DFT results

MACE-MPA-0 (machine-learned potential) gives a Cd atom occupying an Au lattice site in orthorhombic Rb4Au2SbBi [No. 38] (substitution level 1/8) a substitution energy of 0.63 eV.
DFT (PBEsol) gives α-quartz GeO2(10-11) surface (13.8 Å thick film) an ionization energy of 7.66 eV.
DFT-LDA gives hexagonal InAg3(0001) surface [No. 194] (9.5 Å thick film) (remark: doubtful: it includes the strain energy of another functional's geometry) a surface energy of 1.03 J/m2.
r2SCAN meta-GGA gives an Au atom occupying a Co lattice site in monoclinic PtCoGe2 [No. 11] (substitution level 1/8) a substitution energy of 1.07 eV.
DFT (PBEsol) predicts that tetragonal AlNi2V [No. 123] has an energy of formation of -0.40 eV/atom.
r2SCAN meta-GGA gives a neutral Ag-on-Sb antisite (site 3 of 3) in tetragonal Ag3PdSr2Sb4 [No. 115] (40-atom cell, μi = μi(pure element)) a defect formation energy of 1.34 eV.
As measured, MgBi2O6 (P42/mnm) has a band gap of 1.8 eV (approximate, n-type conducting). r²SCANh predicts that Ir substituting for Bi in MgBi2O6 [P42/mnm] (1 in 8) has a calculated widest gap near the Fermi level of 0.694 eV, a calculated gap between filled and empty levels of 0.694 eV, a net spin moment of the cell of 2 μB and a largest spin moment on one atom of 0.977 μB.
r2SCAN meta-GGA gives a Fe atom occupying a Si lattice site in orthorhombic ZnSiN2 (substitution level 1/8) a net spin moment of the cell of 4 μB and a largest spin moment on one atom of 3.131 μB.
WC gives a Sr atom occupying a Ba lattice site in orthorhombic Zn2Ba [No. 74] (substitution level 1/8) a density of states within about 0.4 eV of the Fermi level of 0.642 states/eV per atom.
BEEF-vdW gives a slab model of the (11-20) surface of LuFrSe2 (slab thickness of about 8 Å, indexed in the ordered cell, Fr atoms nearest the surface replaced with Cs) a calculated band gap of 1.97 eV.
SOGGA predicts that monoclinic AlCdCuTe3(010) surface [No. 8] (6.5 Å thick film) has an ionization energy of 4.89 eV.
HSE06 hybrid DFT gives orthorhombic ZnZr3N(110) surface [No. 63] (6.4 Å thick film) a work function of 3.18 eV.
HSE06 hybrid DFT gives orthorhombic LaGe(100) surface [No. 63] (9.1 Å thick film) a work function of 3.13 eV.
As measured, CuAlS2 (I-42d) has a band gap of 3.5 eV (optical absorption and thermoreflectance). r²SCANh predicts that chalcopyrite CuAlS2 [I-42d] has a calculated widest gap near the Fermi level of 3.031 eV and a calculated gap between filled and empty levels of 3.031 eV.
PET-OMat-S (machine-learned potential) gives Fe2CoPt2Ni [P4mm] a bulk modulus of 90 GPa.
DFT (PBEsol) gives orthorhombic NiNbTa [No. 70] (remark: without LO-TO splitting) a top optical phonon of 322 cm-1.
mBEEF gives a neutral missing S atom (site 3 of 4) in hexagonal WNbTa2S8 [No. 187] (36-atom host supercell) a density of states within about 0.4 eV of the Fermi level of 0.445 states/eV per atom.
HSE06 hybrid DFT gives monoclinic Pb6STe5 [No. 12] a calculated band gap of 1.12 eV.
HSE06 hybrid DFT gives triclinic AlGa3B11P15 [No. 1] a calculated widest gap near the Fermi level of 1.104 eV and a calculated gap between filled and empty levels of 1.104 eV.
BEEF-vdW predicts that monoclinic W5Ta [No. 12] has a density of states within about 0.2 eV of the Fermi level of 0.375 states/eV per atom.
AM05 gives a neutral H interstitial in FeNi2 [P-62m] (27-atom cell) a density of states within about 0.4 eV of the Fermi level of 0.954 states/eV per atom, a spin polarisation near the Fermi level of -42.15 %, a net spin moment of the cell of 34.45 μB and a largest spin moment on one atom of 2.647 μB.
HSE06 hybrid DFT gives tetragonal CuLa3(110) surface [No. 123] (10.3 Å thick film) a density of states within about 0.2 eV of the Fermi level of 0.987 states/eV per atom.
r²SCAN+rVV10 predicts that M-TaYO4(110) surface [No. 15] (14.2 Å thick film) has a surface energy of 1.45 J/m2.
PET-MAD-S 1.6+D3(BJ) (machine-learned potential) gives a neutral Sb-on-Al antisite (site 1 of 2) in orthorhombic Al3GaIn2Sb6 [No. 25] (48-atom cell, μi = μi(pure element)) a defect formation energy of 1.53 eV.